{"compound": "Cu2In2STe2Se", "space_group": "P1", "method": "PET-MAD-S 1.6 (machine-learned potential)", "volume [Å³/atom]": 26.3}
{"compound": "AlBN2", "space_group": "Pmc21", "system": "external pressure of 2 GPa", "method": "LDA", "volume [Å³/atom]": 7.8}
{"compound": "CsNdO2 (cesium neodymium oxide)", "space_group": "R-3m", "system": "external pressure of 4 GPa", "method": "SevenNet-0+D3(BJ) (machine-learned potential)", "volume [Å³/atom]": 19.1, "experimental value": "CsNdO2 (P63/mmc) at ambient pressure: volume 20.03 Å³/atom (diffraction)"}
{"compound": "InGa3As2N2", "space_group": "Pm", "method": "r2SCAN+D4", "volume [Å³/atom]": 17.3}
{"compound": "intermetallic ZrTiPt", "space_group": "P4/nmm", "method": "r²SCAN", "volume [Å³/atom]": 18.0}
{"compound": "GaAsO4", "space_group": "F-43m", "method": "TM", "volume [Å³/atom]": 21.6, "experimental value": "GaAsO4 (P3121): volume 13.63 Å³/atom (293 K, diffraction)"}
{"compound": "intermetallic Sr2BaIn", "space_group": "P4mm", "method": "HSE06", "volume [Å³/atom]": 47.8}
{"compound": "CsCdTlCl6 (cesium cadmium thallium chloride)", "space_group": "P312", "system": "+0.75% biaxial strain parallel to (0001)", "method": "r²SCAN", "volume [Å³/atom]": 35.1}
{"compound": "In3AlAs2Sb2", "space_group": "P3m1", "method": "r²SCAN", "volume [Å³/atom]": 30.3}
{"compound": "Lu6TeS12", "space_group": "R-3", "method": "HSE06", "volume [Å³/atom]": 22.8}
{"compound": "CsAuO2 (cesium gold oxide)", "space_group": "C2/m", "method": "r2SCAN+rVV10", "remark": "doubtful: it relaxed to a cell whose proportions differ from the given one's by over 8%", "volume [Å³/atom]": 20.0}
{"compound": "intermetallic Ta3Rh", "space_group": "Pm-3n", "method": "PET-OMAD-S (machine-learned potential)", "volume [Å³/atom]": 16.7}
{"compound": "intermetallic Pt6ZnGa", "space_group": "Cmmm", "method": "HSE06", "volume [Å³/atom]": 14.9}
{"compound": "AgSc2AsSe2", "space_group": "I-4m2", "method": "PET-OMat-S (machine-learned potential)", "volume [Å³/atom]": 28.3}
{"compound": "Pb2SiS4", "space_group": "Ama2", "method": "PBEsol", "volume [Å³/atom]": 23.9, "experimental value": "Pb2SiS4 (P21/c): volume 24.43 Å³/atom (diffraction)"}
{"compound": "Y2Cu6B (yttrium copper boride)", "space_group": "Fm-3m", "method": "HSEsol", "volume [Å³/atom]": 14.8}
{"compound": "InAsO3", "space_group": "R3m", "method": "HSE06", "volume [Å³/atom]": 15.7}
{"compound": "Ca2Ta2O7 (calcium tantalum oxide)", "space_group": "Cmcm", "system": "external pressure of 20 GPa", "method": "r²SCAN", "volume [Å³/atom]": 11.9, "experimental value": "Ca2Ta2O7 (Fd-3m) at ambient pressure: volume 12.67 Å³/atom (diffraction)"}
{"compound": "Al5N3O3", "space_group": "Pmm2", "method": "LDA", "volume [Å³/atom]": 11.1}
{"compound": "CdHOBr", "space_group": "P63mc", "system": "+3% biaxial strain parallel to (0001)", "method": "PBEsol", "volume [Å³/atom]": 16.3}
{"compound": "ZnCdGeSe4", "space_group": "I-4", "method": "LDA", "volume [Å³/atom]": 24.8}
{"compound": "CaRuNiO6 (calcium ruthenium nickel oxide)", "space_group": "P312", "method": "SCAN+rVV10", "volume [Å³/atom]": 11.8}
{"compound": "AlGeO3", "space_group": "P-31m", "method": "PET-MAD-S 1.6 (machine-learned potential)", "volume [Å³/atom]": 11.7}
{"compound": "Sc2GeO5", "space_group": "Cmc21", "method": "PBEsol", "volume [Å³/atom]": 11.9, "experimental value": "Sc2GeO5 (C2/c): volume 12.69 Å³/atom (diffraction)"}
{"compound": "Sc2In2AlN5 (scandium indium aluminum nitride)", "space_group": "R3m", "method": "PBEsol0", "volume [Å³/atom]": 10.9}
{"compound": "intermetallic La3AuGa2", "space_group": "P4/mmm", "method": "HSE12", "volume [Å³/atom]": 27.0}
{"compound": "tetragonal perovskite SrRuO3", "space_group": "I4/mcm", "system": "+2% axial strain in the [001] direction", "method": "MACE-MPA-0 (machine-learned potential)", "volume [Å³/atom]": 12.6, "experimental value": "unstrained SrRuO3 (Pnma): volume 12.08 Å³/atom (diffraction)"}
{"compound": "ordered CdSe0.5Te0.5", "space_group": "Pmmn", "method": "PET-OMAD-S (machine-learned potential)", "volume [Å³/atom]": 24.7}
{"compound": "K2YBiS4 (potassium yttrium bismuth sulfide)", "space_group": "P2/m", "method": "PET-OMat-S (machine-learned potential)", "volume [Å³/atom]": 27.0}
{"compound": "L21 MnCo2Al", "method": "PET-OMat-S (machine-learned potential)", "volume [Å³/atom]": 11.5}
{"compound": "BeHgMg2Te4", "space_group": "R3m", "method": "r²SCAN", "volume [Å³/atom]": 31.3}
{"compound": "Al5P2AsN2", "space_group": "I-4m2", "system": "external pressure of 3 GPa", "method": "r²SCAN", "volume [Å³/atom]": 15.7}